ordered W0.75Mo0.25Se2 in P-6m2, hexagonal (-0.75% strain applied along the [1-100] axis) was studied in GFN1-xTB (tight binding), where its energy relative to the unstrained cell equals 0.561 meV/atom and its uniaxial stress, positive in tension equals -1.277 GPa.
Within mBJ, HfSnSi2O8 in I-4m2 is found to have a computed smallest direct gap of 4.254 eV.
Pd3Cu in I4/mmm was studied in AM05, where its density of states within about 0.2 eV of the Fermi level equals 1.279 states/eV per atom and its mean Fermi velocity equals 2.425 10⁵ m/s.
Within revTPSS, Na2PbSnO4 in P-6m2, hexagonal is found to have a volume of 16.1 Å³ per atom.
Within HSE06@PBE, MgCdZnO3 in P3m1, trigonal ((0001) biaxial strain, ε = -1%) is found to have a computed band gap of 2.74 eV.
VTiSi2 in Cmmm (on the lattice of HfTiSi2) was studied in vdW-DF-cx, where its computed band gap equals 0.00 eV.
Si3GeSn2 in Imm2, orthorhombic ((001) biaxial strain, ε = +1.5%) was studied in DFT (PBEsol) (remark: doubtful: the gap is so narrow that the bands may be crossed or inverted), where its computed smallest direct gap equals 0.126 eV.
SnPbGeSi3N8 in Pm, monoclinic ((001) biaxial strain, ε = -1%) was studied in DFT (PBE), where its computed band gap equals 1.03 eV.
Within DFT-LDA, AlBSb2 in R3m (+0.75% biaxial strain in the (0001) plane) is found to have a density of states within about 0.2 eV of the Fermi level of 0.035 states/eV per atom.
ordered GaP0.2As0.8 in I-4, tetragonal ((001) biaxial strain, ε = -0.75%) was studied in GFN1-xTB (tight binding), where its energy relative to the unstrained cell equals 0.750 meV/atom and its mean in-plane stress, positive in tension equals -0.681 GPa.
rutile germanium dioxide in P42/mnm, tetragonal ((001) biaxial strain, ε = +1%) was studied in PET-MAD-S 1.6 (machine-learned potential), where its energy relative to the unstrained cell equals 2.134 meV/atom and its mean in-plane stress, positive in tension equals 3.584 GPa.
Within PET-MAD-S 1.6 (machine-learned potential), zinc selenide in P63mc, hexagonal (lattice parameters set to ZnS values) is found to have a bulk modulus of 119 GPa. When unstrained ZnSe (F-43m) is measured, the bulk modulus is 62.4 GPa.
TiW in Cmmm, orthorhombic was studied in PET-OMAD-S (machine-learned potential) (remark: without LO-TO splitting), where its top optical phonon equals 235 cm⁻¹.
Cu2AgSn in Fm-3m, cubic ((001) biaxial strain, ε = +2.25%) was studied in WC, where its volume equals 15.4 Å³ per atom.
ordered W0.5Mo0.5S2 in P-6m2, hexagonal (at a pressure of 0.5 GPa) was studied in HSE06 hybrid DFT, where its computed smallest direct gap equals 2.031 eV. When W0.5Mo0.5S2 (alloy, 2H, P63/mmc) at ambient pressure is measured, the smallest direct gap is 1.94 eV (80 K, reflectance spectroscopy).
Hf2TaNi2Si3 in Cm, monoclinic (-2.4% (001) biaxial strain, out-of-plane dimension fixed) was studied in DFT (PBEsol) (remark: doubtful), where its energy relative to the unstrained cell equals 25.95 meV/atom.